DFT results

compound & space group & system & theory & remark & calculated bandgap [eV] & measured \\
\hline
La2Ni3Ge & P-6m2, no. 187 & +0.5% biaxial strain in the (0001) plane & MS0 & - & 0.00 & - \\
FeCuAl & P4/nmm & - & PBEsol+DMFT & - & 0.00 & - \\
ordered GaP0.4Sb0.6 & I-4m2, no. 119 & on the lattice of Al5P2Sb3 & HSE06 & - & 0.77 & GaP0.4Sb0.6 (alloy, zinc blende, F-43m): band gap 1.04 eV (film, 300 K, spectroscopic ellipsometry) \\
PdO2F2 & P-1 & - & DD-r2SCANH & - & 2.39 & - \\
Ga2Se2S & Cm, no. 8 & - & mTASK & - & 2.08 & - \\
ordered InSe0.75S0.25 & R3m, no. 160 & +1% biaxial strain in the (0001) plane & HSE06+D3(BJ) & - & 1.05 & - \\
IrIn6 & P4/mmm, no. 123 & at 4 GPa & PBEsol & - & 0.00 & - \\
spinel nickel orthogermanate & - & - & PBEsol+SOC & - & 0.66 & - \\
Sr4MnPdO6 & C2/m, no. 12 & - & HSE06 & doubtful & 0.86 & - \\
ordered CdSe0.5Te0.5 & P-4m2, no. 115 & - & LDA & - & 0.24 & - \\
Mg3Zn3SnO8 & C2/m, no. 12 & - & HSE06 & - & 3.61 & - \\
Pd2AuZn6 & P-62m, no. 189 & - & HSE06 & - & 0.00 & - \\